1. lithium indium oxide (No. 141), uniaxial strain ε = +1% along [001]: DFT-LDA theoretical band gap 2.0 eV; vs measured: unstrained LiInO2 (tetragonal, I41/amd): band gap = 4.0 eV (powder, UV-vis diffuse reflectance)
2. TiV4Si3 (No. 140): DFT (PBE) theoretical band gap 0.0 eV